First-principles data

DFT (PBEsol) gives PtNiGeSi (space group Pm) (at 15 GPa) a density of states within about 0.2 eV of the Fermi level of 0.328 states/eV per atom.

B3LYP predicts that Sn4S5Se3 (space group P3m1) (-4.5% biaxial strain in the (0001) plane, other dimensions held) has a calculated band gap of 0.93 eV. As measured, unstrained SnS1.25Se0.75 (alloy, P-3m1) has an optical gap of 1.71 eV (300 K, piezoreflectance).

DFT-LDA predicts that monoclinic Nb2TaCo3 (space group Cm) (remark: doubtful: it includes the strain energy of another functional's geometry) has a formation energy of -0.07 eV/atom.

SCAN gives MnSe (space group P63/mmc) (remark: not the ground state; doubtful: it relaxed to a cell whose proportions differ from the given one's by over 8%) a net magnetic moment of 2.50 μB/atom.